| compound | symmetry | system | theory | result | observed |
|---|---|---|---|---|---|
| cubic Ti6Ni7Al16 | No. 225 | V_Ti^{×} | DFT (r2SCAN) | total magnetic moment change ΔM upon vacancy formation 0.00 μ_B | - |
| hexagonal BaPt3Au2 | No. 191 | - | DFT (r2SCAN) | K0 138 GPa | - |
| orthorhombic Mg8B56O | No. 25 | NSP calculation | DFT (r2SCAN) | formation enthalpy -0.19 eV per atom | - |
| orthorhombic ordered Cd0.2Zn0.8O | No. 36 | - | DFT (r2SCAN) | mass density 6.00 g/cm^3; energy above the lowest-energy combination of other phases 20 meV atom⁻¹; atomization energy per atom 3.66 eV per atom | - |
| orthorhombic Nb4AlC2 | No. 63 | - | DFT (r2SCAN) | calculated energy band gap 0.00 eV | - |
| CaB4 | P4/mbm | (101) surface | DFT (r2SCAN) | electron work function 4.05 eV | - |
| monoclinic Cu2HgIn2S5 | No. 8 | - | hybrid DFT (HSE06) | calculated energy band gap 0.75 eV | - |
| litharge (lead(II) oxide) | - | - | r2SCAN+rVV10 | mass density 9.30 g/cm^3; energy above the lowest-energy combination of other phases -198 meV atom⁻¹; atomization energy per atom 4.21 eV per atom | density 9.3 g/cm³ (litharge (tetragonal)), cohesive energy 3.4214 eV per atom (red, 0 K) |
| (0 0 1) tetragonal ZrGeSb surface | No. 129 | - | RPBE | E_ads(H) from RPBE 0.05 eV; RPBE-calculated adsorption energy E_ads for OH 0.297 eV; RPBE adsorption energy of H relative to that of OH -0.25 eV | - |
| monoclinic Ba2GeSe4 | No. 11 | - | DFT (r2SCAN) | atomic volume 31.6 Å³ per atom | volume 30.72 Å³/atom (diffraction) |
| tetragonal BaLaMgRuO6 | No. 82 | He_i | DFT (r2SCAN) | binding energy for single-He insertion -1.65 eV; relaxation volume Ω_rel of an interstitial helium atom 7.1 Å^3; ΔM_tot of the cell on adding one He atom 0.00 μ_B | - |
| (1 1 0) tetragonal ZrTaRu2 surface | No. 123 | - | DFT (r2SCAN) | electron work function 4.27 eV | - |